Q: What does HSE06 give for Cr1 K1 O7 V2 (space group P2/c)?
A: The calculated minimum vertical gap between the valence and conduction bands is 3.29 eV.

Q: What does HSE06 give for ζ-divanadium pentoxide (space group C2/m)?
A: The calculated minimum vertical gap between the valence and conduction bands is 3.25 eV and the calculated SOC-corrected band gap is 2.84 eV.
As measured, V2O5 (Pmmn) has a smallest direct gap of 2.3 eV (powder, diffuse reflectance) and a band gap of 2.17 eV.

Q: What does HSE06 give for Bi2 Cr1 Mg1 O6 (space group P-1)?
A: The calculated minimum vertical gap between the valence and conduction bands is 1.51 eV.

Q: What does HSE06 give for Ag2 Cs3 F9 Rb1 (space group P-3m1)?
A: The calculated minimum vertical gap between the valence and conduction bands is 1.08 eV.

Task: estimate the HSE06 result for Rb3Ca2Cl7 (space group I4/mmm).
Answer: calculated minimum vertical gap between the valence and conduction bands 6.50 eV and calculated SOC-corrected band gap 6.33 eV

Q: What does GW (G0W0@r2SCAN) give for alpha-cadmium diphosphide?
A: The calculated minimum vertical gap between the valence and conduction bands is 2.49 eV, the quasiparticle renormalization factor Z at the VBM is 0.77, the Z(CBM) is 0.78, the calculated SOC-corrected band gap is 2.15 eV and the calculated direct band gap with SOC is 2.48 eV.
As measured, CdP2 (P43212) has a band gap of 2.02 eV (single crystal, 293 K).

Q: What does HSE06 give for Ca1 Mn1 O2 (space group Pmmn)?
A: The calculated minimum vertical gap between the valence and conduction bands is 3.92 eV.

Q: What does HSE06 give for BaYCuCoO5 (space group P4mm)?
A: The calculated minimum vertical gap between the valence and conduction bands is 2.63 eV.

Task: estimate the HSE06 result for MgAs2Se4 (space group C2/m).
Answer: calculated minimum vertical gap between the valence and conduction bands 1.45 eV and calculated SOC-corrected band gap 1.23 eV

Task: estimate the HSE06 result for (NH4)4P4S8·2H2O (space group Pbam).
Answer: calculated minimum vertical gap between the valence and conduction bands 3.71 eV and calculated SOC-corrected band gap 3.57 eV

Q: What does HSE06 give for CrO(SO4) (space group Pnma)?
A: The calculated minimum vertical gap between the valence and conduction bands is 1.61 eV.

Q: What does r2SCAN+rVV10 give for C10H10AuClN2S2 (space group C2/c)?
A: The calculated minimum vertical gap between the valence and conduction bands is 2.50 eV and the calculated SOC-corrected band gap is 2.35 eV.

Task: estimate the HSE06 result for Bi1 Sc2 Se6 Tl3 (space group C2/m).
Answer: calculated minimum vertical gap between the valence and conduction bands 1.79 eV, calculated SOC-corrected band gap 0.50 eV and calculated direct band gap with SOC 1.26 eV

Q: What does HSE06 give for M'-ytterbium orthotantalate?
A: The calculated minimum vertical gap between the valence and conduction bands is 4.61 eV.

Q: What does HSE06 give for Bi1 K2 Pr1 S4 (space group P2/m) (remark: 4f levels left out)?
A: The calculated minimum vertical gap between the valence and conduction bands is 2.92 eV.

Q: What does HSE06 give for gadolinium sesquichloride (Gd2Cl3) (space group C2/m)?
A: The calculated minimum vertical gap between the valence and conduction bands is 1.28 eV.
In the lab, it shows a band gap of 0.85 eV (electrical measurements).

Q: What does HSE06 give for Br8 Co2 Rb1 Sc1 (space group C2/m)?
A: The calculated minimum vertical gap between the valence and conduction bands is 3.63 eV.

Task: estimate the HSE06 result for Ba8Ga10O5(BO3)12 (space group P-1).
Answer: calculated minimum vertical gap between the valence and conduction bands 5.57 eV and calculated SOC-corrected band gap 5.53 eV

Task: estimate the HSE06 result for Tl2Cu2TeO6 (space group C2/m).
Answer: calculated minimum vertical gap between the valence and conduction bands 2.81 eV and calculated SOC-corrected band gap 2.20 eV

Q: What does HSE06 give for Ni1 S3 Tl1 U1 (space group Cmcm)?
A: The calculated minimum vertical gap between the valence and conduction bands is 1.87 eV.

Q: What does HSE06 give for Fe1 N4 Pu2 Sr1 (space group Cmcm)?
A: The calculated minimum vertical gap between the valence and conduction bands is 0.44 eV.

Q: What does GW (G0W0@HSE06) give for Hg2ZnSe3 (space group Cc)?
A: The calculated minimum vertical gap between the valence and conduction bands is 0.77 eV, the quasiparticle renormalization factor Z at the VBM is 0.75 and the Z(CBM) is 0.78.

Q: What does HSE06 give for Ca2 Fe1 O6 Ta1 (space group P21/m)?
A: The calculated minimum vertical gap between the valence and conduction bands is 3.51 eV and the calculated SOC-corrected band gap is 3.43 eV.

Q: What does HSE06 give for Ag1 Rb1 S1 (space group P63/mmc)?
A: The calculated minimum vertical gap between the valence and conduction bands is 1.43 eV and the calculated SOC-corrected band gap is 1.37 eV.

Task: estimate the HSE06 result for C10H2F4 (space group P21/c).
Answer: calculated minimum vertical gap between the valence and conduction bands 3.98 eV and calculated SOC-corrected band gap 3.71 eV

Task: estimate the HSE06 result for Cs2 F6 Li1 Ti1 (space group C2/m).
Answer: calculated minimum vertical gap between the valence and conduction bands 3.28 eV

Q: What does HSE06 give for Ba3PtAl10O20 (space group C2/m)?
A: The calculated minimum vertical gap between the valence and conduction bands is 4.66 eV, the calculated SOC-corrected band gap is 4.65 eV and the calculated direct band gap with SOC is 4.68 eV.

Q: What does r2SCAN+rVV10 give for Ac1 Br2 I1 (space group Cmcm)?
A: The calculated minimum vertical gap between the valence and conduction bands is 3.48 eV and the calculated SOC-corrected band gap is 3.07 eV.

Q: What does HSE06 give for C15H13ClN4O (space group P-1)?
A: The calculated minimum vertical gap between the valence and conduction bands is 4.28 eV and the calculated SOC-corrected band gap is 4.24 eV.

Task: estimate the HSE06 result for C7H6FNO (space group P21/c).
Answer: calculated minimum vertical gap between the valence and conduction bands 4.78 eV and calculated SOC-corrected band gap 4.72 eV

Task: estimate the HSE06 result for Bi1 Ce3 Cl4 O4 (space group Pmm2).
Answer: calculated minimum vertical gap between the valence and conduction bands 3.28 eV

Q: What does r2SCAN+rVV10 give for C8H16CuN6O7 (space group P-1)?
A: The calculated minimum vertical gap between the valence and conduction bands is 1.43 eV.